Calculated properties

formula & space group & functional & volume [Å³/atom] & experiment \\
\hline
PbBeO2 & C2221 & r2SCAN meta-GGA & 14.2 & - \\
Ba4Pd3ZnP4 & R3 & r2SCAN meta-GGA & 24.2 & - \\
ThNb2O6 & C2/m & r2SCAN meta-GGA & 14.1 & - \\
Ca2MgTe2I2 & R-3m & HSE06+D3 & 31.7 & - \\
Ag2WS4 (silver tungsten sulfide) & I-4 & r2SCAN meta-GGA & 23.7 & - \\
KLiTa2O6 & P4mm & r2SCAN meta-GGA & 12.6 & - \\
Li3NbO4 (lithium orthoniobate) & Pmmn & HSE06 hybrid DFT & 10.4 & Li3NbO4 (C2/m): volume = 9.39 Å³/atom (20 K, diffraction) \\
PdBrF & P21 & rev-vdW-DF2 & 20.4 & - \\
Be2Ru(CN)6 & Immm & r2SCAN+rVV10 & 18.6 & - \\
MgAl2SiO6 & R3 & r2SCAN meta-GGA & 8.5 & - \\
La2SnS & P63/mmc & r2SCAN+rVV10 & 29.8 & - \\
SrSc2O4 & Pnma & r2SCAN meta-GGA & 12.5 & - \\